Simulation summary

formula & symmetry & case & observed & method & remark & theoretical smallest direct gap [eV] \\
\hline
(1 0 0)-oriented Ge$_{3}$Si$_{2}$C surface & Imm2, No. 44 & 9.1 Å slab & - & PW91 & doubtful: the gap is so narrow that the bands may be crossed or inverted & 0.152 \\
SnGeF$_{4}$ & P2$_{1}$, No. 4 & - & - & DFT (LDA) & - & 4.003 \\
(1 0 0)-oriented Ga$_{3}$PSb$_{2}$ surface & I$\bar{4}$m2, No. 119 & 8.5 Å slab & - & DFT-PBE & - & 0.337 \\
(0 0 1)-oriented yttrium oxide surface & P$\bar{4}$2$_{1}$c, No. 114 & 8.8 Å slab & bulk Y2O3 (cubic, Ia-3): band gap = 5.6 eV & DFT-PBEsol & - & 2.591 \\
Al2O3 & R3m & - & Al2O3 (R-3c): band gap = 8.8 eV & DFT-HSE06 & - & 6.102 \\
(1 0 0)-oriented Ag$_{2}$AlGaAs$_{2}$I$_{2}$ surface & C2, No. 5 & 12.3 Å slab & - & HSE06@PBE & - & 1.653 \\
(11$\bar{2}$0)-oriented GaAlN$_{2}$ surface & P3m1, No. 156 & 6.3 Å slab & - & PBE0@PBE & - & 4.259 \\
(11$\bar{2}$0)-oriented rhombohedral perovskite BiAlO$_{3}$ surface & - & 5.4 Å slab & - & HSE06@PBE & - & 3.789 \\
(11$\bar{2}$0)-oriented TlSbPBr surface & R3m, No. 160 & 7.9 Å slab & - & DFT-PBEsol & - & 1.185 \\
ScInN$_{2}$ & P4/mmm, No. 123 & - & - & rev-vdW-DF2 & - & 0.892 \\
(11$\bar{2}$0)-oriented Li$_{2}$NbBiO$_{6}$ surface & R$\bar{3}$, No. 148 & 10.4 Å slab & - & HSE06@PBE & - & 2.495 \\
(1 0 0)-oriented wurtzite-derived zinc silicon nitride surface & - & 10.5 Å slab & - & HSE06@PBE & - & 3.493 \\
Ga$_{3}$Al$_{2}$Sb$_{5}$ & I$\bar{4}$m2, No. 119 & - & Al0.4Ga0.6Sb (alloy, F-43m): band gap = 1.16 eV (300 K, cast ingot, p-type 8.6e17 to 2.8e18 cm-3, optical) & DFT-PBE & - & 0.230 \\
Sn$_{2}$Ge$_{2}$Se$_{3}$Te & Pm, No. 6 & - & - & rev-vdW-DF2 & - & 0.589 \\
aluminum chloride & C2/m, No. 12 & nanosheet, 3L & - & HSE06@PBE & - & 6.845 \\
Sn$_{4}$S$_{5}$Se$_{3}$ & Pm, No. 6 & - & SnS1.25Se0.75 (alloy, P-3m1): optical gap = 1.71 eV (300 K, piezoreflectance) & DFT-HSE06 & - & 1.766 \\
delafossite CuInO2 & R-3m & (11-20) surface, 5.0 Å film & - & DFT-r2SCAN & - & 0.558 \\
zirconium titanate & - & (001) slab, approximately 8 Å in thickness, {001}-oriented in the parent tetragonal frame, sulfur in place of the outermost oxygen & - & DFT-HSE06 & - & 2.497 \\
bismuth oxyselenide & I4/mmm, No. 139 & - & - & PBE0@PBE & - & 2.780 \\
(11$\bar{2}$0)-oriented lead sulfide surface & P6$_{3}$mc, No. 186 & 8.2 Å slab & bulk PbS (rocksalt, Fm-3m): smallest direct gap = 0.41 eV (300 K) & DFT-PBEsol & - & 1.115 \\
(0 1 0)-oriented GaAlNP surface & Cm, No. 8 & 5.2 Å slab & - & HSE06@PBE & - & 2.026 \\
3R-molybdenum disulfide & - & nanosheet, 2L & - & PBE+D3(BJ) & - & 1.694 \\
CdI2-type tin diselenide & - & nanosheet, 2L & bulk SnSe2 (CdI2 type, P-3m1): smallest direct gap = 1.62 eV (single crystal, 300 K, forbidden direct transitions, optical absorption edge) & DFT (LDA) & - & 0.791 \\
Sn$_{2}$SeTe & P2$_{1}$/m, No. 11 & nanosheet, 2L & - & rev-vdW-DF2 & - & 0.725 \\
PbF2 & P41212 & (001) surface, 8.0 Å film & bulk PbF2 (CaF2 type, Fm-3m): band gap = 5.0 eV (approximate) & HSE06@PBE & - & 5.952 \\
Ag2S & Cmcm & (010) surface, 13.9 Å film & bulk Ag2S (P21/c): band gap = 1.14 eV & HSE06@PBE & - & 2.442 \\
BiNbC$_{2}$ & R3m, No. 160 & nanosheet, 1L & - & HSE06@PBE & - & 2.334 \\
In$_{2}$TeSe & Pmn2$_{1}$, No. 31 & nanosheet, 1L & - & r2SCAN+D3(BJ) & - & 1.876 \\
HfZrO4 & Pmmn & (010) surface, 3.6 Å film & - & HSE06@PBE & - & 5.596 \\
(11$\bar{2}$0)-oriented SnSi$_{3}$ surface & R3m, No. 160 & 6.1 Å layer with hydrogen surface passivation & - & HSE06@PBE & - & 2.072 \\
(0 0 1)-oriented cadmium antimonide surface & Pbca, No. 61 & 8.7 Å slab & - & DFT-PBEsol & - & 0.844 \\
CdHgTe$_{2}$ & - & (11$\bar{2}$0) slab, approx. thickness: 7 Å, orientation: {110} (parent cubic basis), substitution: Se for outermost Te & - & HSE06@PBE & - & 1.317 \\